Within DFT (PBEsol), BaYAg4 [F-43m] is found to have a cell volume per atom of 22.5 Å3/atom.
Within MACE-MPA-0 (machine-learned potential), Ba2Bi2S7 [Imma] is found to have a cell volume per atom of 28.8 Å3/atom.
In experiments on BN (F-43m), the volume is 5.91 Å³/atom (diffraction). BN [Fmm2] was studied in DFT-LDA, where its cell volume per atom equals 8.8 Å3/atom.
Within SOGGA11, ZrIr2SiGe [I4mm] (-3% uniaxial strain along [001]) is found to have a cell volume per atom of 16.2 Å3/atom.
Experimentally, La3Tl (Pm-3m) has a volume of 32.39 Å³/atom (diffraction). Within HSE06 hybrid DFT, La3Tl [Pm-3m] is found to have a cell volume per atom of 33.0 Å3/atom.
Sn4Ge2S3Te3 [P2/m] (at 3 GPa) was studied in PET-MAD-S 1.6 (machine-learned potential), where its cell volume per atom equals 25.8 Å3/atom.
Pd2In3 [P-3m1] (+1.2% biaxial strain in the (0001) plane) was studied in CHGNet 0.3.0 (machine-learned potential), where its cell volume per atom equals 20.9 Å3/atom.
Within r2SCAN meta-GGA, UCo4Ga [F-43m] is found to have a cell volume per atom of 12.8 Å3/atom.
Within SOGGA, Nb5WCo4 [P4/mmm] (+1.5% uniaxial strain along [001]) is found to have a cell volume per atom of 14.3 Å3/atom.
Chevrel-phase Mo6AgSe8 was studied in DFT (PBEsol), where its cell volume per atom equals 19.7 Å3/atom.
Within SOGGA, In2SnGeS4 [P2/m] is found to have a cell volume per atom of 21.2 Å3/atom.
Within DFT-LDA, Mn2Ge [P6_3/mmc] (remark: doubtful) is found to have a cell volume per atom of 11.6 Å3/atom.